Calculated properties

According to PBEsol+SOC, SrCu2Sn2 in C2/m has an ω_p of 4.9 eV, a ⟨v_F²⟩^(1/2) of 0.72 ×10⁶ m/s, a total DOS at the Fermi level (both spins) of 0.38 per eV per atom, a λ of 0.36, a transport e-ph coupling strength (λ_tr) of 0.36 and a phonon energy ħω where cumulative λ_tr(ω) reaches λ_tr/2 of 11 meV.

According to r²SCAN, CaGa in Cmcm, No. 63 has an ω_p of 4.2 eV, a ⟨v_F²⟩^(1/2) of 0.62 ×10⁶ m/s, a total DOS at the Fermi level (both spins) of 0.45 per eV per atom, a λ of 0.59, a transport e-ph coupling strength (λ_tr) of 0.81 and a phonon energy ħω where cumulative λ_tr(ω) reaches λ_tr/2 of 7.9 meV.

According to r²SCAN, LaAgSb2 in P4/nmm, No. 129 has an ω_p of 4.5 eV, a ⟨v_F²⟩^(1/2) of 1.04 ×10⁶ m/s, a total DOS at the Fermi level (both spins) of 0.19 per eV per atom, a λ of 0.38, a transport e-ph coupling strength (λ_tr) of 0.77 and a phonon energy ħω where cumulative λ_tr(ω) reaches λ_tr/2 of 8.6 meV. In experiments on LaAgSb2 (P4/nmm), the plasma energy is 5.01 eV (single crystal, in the basal plane, 295 K, reflectivity) and the electron–phonon coupling constant is 0.34 (single crystal, by McMillan's formula, McMillan formula with onset Tc = 0.29 K).

According to r²SCAN, La3Ga4Cl in I4/mcm, No. 140 has an ω_p of 2.6 eV, a ⟨v_F²⟩^(1/2) of 0.44 ×10⁶ m/s, a logarithmic average phonon frequency ω_log of 14 meV, a coupling-weighted RMS phonon energy of 15 meV, a λ⟨ω²⟩ of 71 meV² and a phonon energy ħω where cumulative λ(ω) reaches λ/2 of 13 meV.

According to PBEsol+SOC, 4H-gold in P63/mmc, No. 194 has an ω_p of 8.3 eV, a ⟨v_F²⟩^(1/2) of 1.20 ×10⁶ m/s, a total DOS at the Fermi level (both spins) of 0.31 per eV per atom, a λ of 0.22, a transport e-ph coupling strength (λ_tr) of 0.21 and a phonon energy ħω where cumulative λ_tr(ω) reaches λ_tr/2 of 8.9 meV. In the lab, Au (Fm-3m) shows a plasma energy of 9.1 eV (Drude model parameter) and an electron–phonon coupling constant of 0.13 (femtosecond pump-probe reflectivity).

At the PBEsol+SOC level, BiIn3Te2 in I4/mmm, No. 139 shows an ω_p of 5.5 eV, a ⟨v_F²⟩^(1/2) of 0.96 ×10⁶ m/s, a logarithmic average phonon frequency ω_log of 7.4 meV, a coupling-weighted RMS phonon energy of 9.2 meV, a λ⟨ω²⟩ of 51 meV² and a phonon energy ħω where cumulative λ(ω) reaches λ/2 of 8.6 meV.

At the PBEsol+SOC level, tantalum hemicarbide in Pnnm, No. 58 shows a Drude plasma frequency in the a direction of 2.7 eV, a plasma frequency along the b axis of 2.6 eV and a c-axis plasma frequency of 2.3 eV.

According to GGA-PBEsol, Ti5P3 in Pnma, No. 62 has an ω_p of 1.8 eV, a ⟨v_F²⟩^(1/2) of 0.17 ×10⁶ m/s, a logarithmic average phonon frequency ω_log of 21 meV, a coupling-weighted RMS phonon energy of 26 meV, a λ⟨ω²⟩ of 370 meV² and a phonon energy ħω where cumulative λ(ω) reaches λ/2 of 21 meV.

At the PBEsol+SOC level, L21 Rh2CuSn shows an ω_p of 4.9 eV, a ⟨v_F²⟩^(1/2) of 0.56 ×10⁶ m/s, a logarithmic average phonon frequency ω_log of 13 meV, a coupling-weighted RMS phonon energy of 17 meV, a λ⟨ω²⟩ of 28 meV² and a phonon energy ħω where cumulative λ(ω) reaches λ/2 of 14 meV.

According to r²SCAN, Ni5Al3 in Cmmm, No. 65 has an ω_p of 4.1 eV, a ⟨v_F²⟩^(1/2) of 0.40 ×10⁶ m/s, a logarithmic average phonon frequency ω_log of 21 meV, a coupling-weighted RMS phonon energy of 25 meV, a λ⟨ω²⟩ of 120 meV² and a phonon energy ħω where cumulative λ(ω) reaches λ/2 of 22 meV.

At the r²SCAN level, In2Ti5N3 in R-3m, No. 166 shows an ω_p of 2.9 eV, a ⟨v_F²⟩^(1/2) of 0.28 ×10⁶ m/s, a logarithmic average phonon frequency ω_log of 32 meV, a coupling-weighted RMS phonon energy of 40 meV, a λ⟨ω²⟩ of 830 meV² and a phonon energy ħω where cumulative λ(ω) reaches λ/2 of 30 meV.

At the PBEsol+SOC level, Ir2B3 in P63/mmc, No. 194 shows an ω_p of 4.0 eV, a ⟨v_F²⟩^(1/2) of 0.54 ×10⁶ m/s, a logarithmic average phonon frequency ω_log of 13 meV, a coupling-weighted RMS phonon energy of 26 meV, a λ⟨ω²⟩ of 450 meV² and a phonon energy ħω where cumulative λ(ω) reaches λ/2 of 11 meV.